Zr-Co-Al compound ZrCo3Al2 in P4/mmm, no. 123 by EAM (force field) -> volume 14.2 Å³ per atom
Hg4MgZnSe4Te2 in C222, no. 21 by vdW-DF-cx -> volume 28.9 Å³ per atom
Ca8CdPd3 in P422 by HSE06 hybrid DFT -> volume 29.7 Å³ per atom
Ca3SnGe2Te6 in P1 by r2SCAN meta-GGA -> volume 31.8 Å³ per atom
Mn3BiI3 in Pm by HSE06 hybrid DFT (remark: not the ground state; doubtful: it relaxed to a cell whose proportions differ from the given one's by over 8%) -> volume 40.4 Å³ per atom
zinc-blende InP in F-43m by rMS-RPBEl -> volume 26.3 Å³ per atom [experimental value: volume 25.03 Å³/atom (diffraction)]
Pb2Zn3S3Te2 in R3m, no. 160 by r2SCAN meta-GGA -> volume 28.3 Å³ per atom
CaLaPdCu in Amm2 by HSE12s -> volume 25.4 Å³ per atom
In4Se3S2 in C2/m, no. 12 by r2SCAN+D3(BJ) -> volume 24.3 Å³ per atom
AlB4N5 in I-4m2, no. 119, uniaxial [110] strain of +1% by DFT (PBEsol) -> volume 6.7 Å³ per atom
Ti2GaGe3 (titanium gallium germanide) in Amm2, no. 38 by PET-OMAD-S (machine-learned potential) -> volume 15.5 Å³ per atom
W-Ru-Pt compound W2RuPt in Cmmm, no. 65 by optB88-vdW -> volume 15.2 Å³ per atom
TaIrZn in Imm2 by HSE06 hybrid DFT -> volume 15.1 Å³ per atom
aluminum monotelluride in R-3m, no. 166, -1.5% biaxial strain parallel to (0001) by r2SCAN+D3(BJ) -> volume 30.6 Å³ per atom
ordered In0.2Ga0.8P0.4As0.6 in R3m, no. 160 by r2SCAN meta-GGA -> volume 22.8 Å³ per atom
Nb4N5 (niobium nitride) in I4/m, no. 87, -1.6% biaxial strain parallel to (001) by HSE06 hybrid DFT -> volume 10.8 Å³ per atom [experimental value: unstrained Nb4N5 (I4/m): volume 11.28 Å³/atom (diffraction)]
ordered BaSr0.5Ca0.5Sb in P-4m2, no. 115 by HSE06 hybrid DFT -> volume 39.1 Å³ per atom
NaBeSb (sodium beryllium antimonide) in P63/mmc, no. 194 by BEEF-vdW -> volume 23.6 Å³ per atom [experimental value: volume 23.10 Å³/atom (diffraction)]
Ba2TlTaO6 (barium thallium tantalum oxide) in Fm-3m, no. 225, uniaxial [001] strain of -0.8% by r2SCAN meta-GGA -> volume 14.9 Å³ per atom
MgZn2P2 (magnesium zinc phosphide) in P-3m1, no. 164 by HSE06 hybrid DFT -> volume 17.5 Å³ per atom
ordered Sn0.4Si0.1Ge0.5 in Cm, no. 8 by BEEF-vdW -> volume 28.7 Å³ per atom
ordered Mg0.5Zn0.5O in P-3m1, no. 164 by rigid-ion Morse (force field) -> volume 9.3 Å³ per atom
Ca3MgC8 (calcium magnesium carbide) in Immm, no. 71 by DFT (PBEsol) -> volume 15.8 Å³ per atom
InAl2PAs2 in I-4m2, at 3 GPa by PET-OMat-S (machine-learned potential) -> volume 23.4 Å³ per atom